DFT results

[r²SCAN] Sr2HfSnO6 (C2/m, #12): cell volume per atom = 13.5 Å^3/atom
[PET-OMAD-S+D3(BJ) (machine-learned potential)] C29H23OP (Cc, #9), under 0.5 GPa: cell volume per atom = 9.3 Å^3/atom [measured: C29H23OP (Cc) at ambient pressure: volume 10.57 Å³/atom (273 K, diffraction)]
[r²SCAN] TiZrCN (R3m, #160), -1.6% uniaxial strain parallel to [1-100]: cell volume per atom = 11.1 Å^3/atom
[MACE-MPA-0 (machine-learned potential)] Zr3Co2Cu (P4/mmm, #123): cell volume per atom = 16.7 Å^3/atom
[HSE06] La2Sc2HfZrPt4 (C222, #21): cell volume per atom = 23.0 Å^3/atom
[PET-OMAD-S+D3(BJ) (machine-learned potential)] AlSCl (R3m, #160), -0.8% uniaxial strain parallel to [11-20]: cell volume per atom = 21.8 Å^3/atom
[r²SCAN] CrHfF6 (I4/mmm), spins alternating (101) planes: cell volume per atom = 17.1 Å^3/atom
[LDA] Ge2SeTe (Cm, #8), ε_biax = +3% in the (001) plane: cell volume per atom = 24.1 Å^3/atom